orthorhombic tantalum pentoxide (Ta2O5) (Cmmm, no. 65), at 3 GPa by r2SCAN meta-GGA -> mean atomic volume 13.7 Å^3/atom [experiment: Ta2O5 (Pmmm) at ambient pressure: volume = 12.73 Å³/atom (diffraction)]
orthorhombic PtIr3Ge2Si2 (Amm2, no. 38) by DFT-LDA (remark: doubtful: it includes the strain energy of another functional's geometry) -> ΔEf -0.33 eV atom⁻¹
AlB2-type hafnium diboride by r2SCAN meta-GGA -> mean atomic volume 9.9 Å^3/atom [experiment: volume = 9.90 Å³/atom (diffraction)]
orthorhombic antimony pentoxide (Sb2O5) (Fdd2, no. 43), biaxially strained by +1% in the (001) plane by r2SCAN meta-GGA -> εs 8.9 [experiment: Sb2O5 (phase not stated): static permittivity = 20 (anodic passive film on the metal)]
triclinic KAuSe2O8 (P-1, no. 2) by DFT (PBEsol) (remark: without LO-TO splitting) -> highest Γ-point phonon frequency 961 cm-1
hexagonal BaCdPH (P63mc, no. 186) by rev-vdW-DF2 -> frequency of the lowest Γ-point optical mode (negative values denote imaginary frequencies) 56.58 cm-1
orthorhombic strontium zinc oxide (SrZnO2) (Pnma, no. 62) by r2SCAN meta-GGA -> ΔEf -2.32 eV atom⁻¹
Fr2BaCl4 (I4/mmm), on the lattice of Fr2PbCl4 by HSE06 hybrid DFT -> calculated band gap 5.78 eV